According to HSE06@PBE, tetragonal CdSnO$_2$ [P4mm] (at 3 GPa) (remark: doubtful: the step to a band edge, which was taken from another method's bands, may not hold here) has a calculated electronic band gap of 0.86 eV.
According to GW (G0W0@PBE), TiGeO4 [Cmmm] has a calculated electronic band gap of 2.74 eV.
At the r²SCAN+rVV10 level, hexagonal NbMoCo$_6$ [P$\bar{6}$m2] (-3.6% uniaxial strain along [11-20]) shows a calculated electronic band gap of 0.00 eV.
At the HSE06@PBE level, monoclinic KHAs$_2$O$_6$ [P2$_1$/c] (+3.6% biaxial strain in the (100) plane, other dimensions held) shows a calculated electronic band gap of 4.38 eV.
According to PBE+D3(BJ), monoclinic ordered SnS$_{1.5}$Se$_{0.5}$ [Cm] has a calculated electronic band gap of 0.62 eV.
According to DFT-PBE, orthorhombic Ca$_3$PbF$_8$ [Cmmm] has a calculated electronic band gap of 5.13 eV.
According to DFT-r2SCAN, monoclinic Cr$_3$Te$_4$ [C2/m] (no spin) has a calculated electronic band gap of 0.00 eV.
According to GLLB-SC, trigonal ordered CdS$_{0.5}$Se$_{0.5}$ [P3m1] has a calculated electronic band gap of 1.77 eV.
According to optB88-vdW, rhombohedral BiSb$_3$Se$_3$Te$_3$ [R3m] has a calculated electronic band gap of 0.25 eV.
According to DFT-PBE, a sheet of W2Se3S (+2% biaxial strain in its plane) has a calculated electronic band gap of 1.36 eV.
At the LAK level, InAlN2 [P3m1] shows a calculated electronic band gap of 0.91 eV. In experiments on Al0.5In0.5N (alloy, wurtzite, P63mc), the optical gap is 2.56 eV (film, sputtered on sapphire, degenerate n-type 10^20-10^21 cm-3, Burstein-Moss shifted).
According to DFT-r2SCAN, Ba2YNbO6 [P4/mmm] has a calculated electronic band gap of 0.49 eV. As measured, Ba2YNbO6 (Fm-3m) has a band gap of 3.8 eV (powder, diffuse reflectance).
At the DFT-PBEsol level, trigonal AsGa$_3$N$_4$ [P3m1] (remark: doubtful: the gap is so narrow that the bands may be crossed or inverted) shows a calculated electronic band gap of 0.09 eV.
At the DFT-PBEsol level, monoclinic WRu$_3$O$_8$ [P2/m] shows a calculated electronic band gap of 0.00 eV.
At the DFT-PBE level, tetragonal TiNi [P4/nmm] (at 7.5 GPa) shows a calculated electronic band gap of 0.00 eV. In experiments on TiNi (phase not stated) at ambient pressure, the band gap is 0 eV (metallic, no gap).
At the HSE06@PBE level, trigonal ordered Hg$_{0.5}$Zn$_{0.5}$S [P3m1] (+1.6% uniaxial strain along [0001]) shows a calculated electronic band gap of 1.22 eV.